- BaLiTeF (P4/nmm), (100) surface, 6.7 Å film: rSCAN ionization energy 4.06 eV
- Sn2ZrHfS8 (Pm), freestanding sheet, 2-layer-thick film: rev-vdW-DF2 ionization energy 6.77 eV
- Sn3SSe5 (Cm), freestanding sheet, 2-layer-thick film: DFT-LDA (remark: doubtful) ionization energy 6.07 eV
- ZrO2 (P42/nmc), (100) surface, 8.9 Å film: DFT-LDA ionization energy 5.39 eV
- ZnHgCdSe3 (P3m1), (11-20)-oriented surface, film thickness 6.4 Å: GGA-PBEsol ionization energy 5.61 eV
- scheelite-type PbWO4 (I41/a), (001) surface, 6.0 Å film: rev-vdW-DF2 ionization energy 7.43 eV
- Zn2SrN2 (P-3m1), (11-20)-oriented surface, film thickness 7.1 Å: HSE06@PBE ionization energy 4.24 eV
- zinc-blende GaP, (110)-oriented surface, film thickness 7.8 Å: r²SCAN ionization energy 5.63 eV; vs measured: ionisation energy 6.01 eV ((110) face)
- AlInScN3 (P3m1), (11-20)-oriented surface, film thickness 9.4 Å: GGA-PBEsol ionization energy 4.24 eV
- ordered Hf0.5Zr0.5O2 (I4_1/a), (110)-oriented surface, film thickness 3.6 Å: GGA-PBEsol ionization energy 6.13 eV
- Ga3TlGe4Te4 (Cm), freestanding sheet, 2-layer-thick film: PBE0+D3(BJ) (remark: doubtful: the step to a band edge, which was taken from another method's bands, may not hold here) ionization energy 4.95 eV
- monoclinic Ga2Se3, (010)-oriented surface, film thickness 17.5 Å: optB86b-vdW ionization energy 5.47 eV
- hexagonal GaTe (P63/mmc), sheet, 1 layer: rev-vdW-DF2 ionization energy 5.52 eV; vs measured: GaTe (C2/m): ionisation energy 4.95 eV
- MgPbSSe (R3m), (11-20) surface, 8.1 Å film: HSE ionization energy 5.71 eV
- rock-salt CaSe (Fm-3m), (110)-oriented surface, film thickness 10.4 Å: PBE0@PBE ionization energy 5.26 eV
- ferroelectric LiNbO3 (R3c), (11-20) surface, 7.8 Å film: GGA-PBE ionization energy 7.17 eV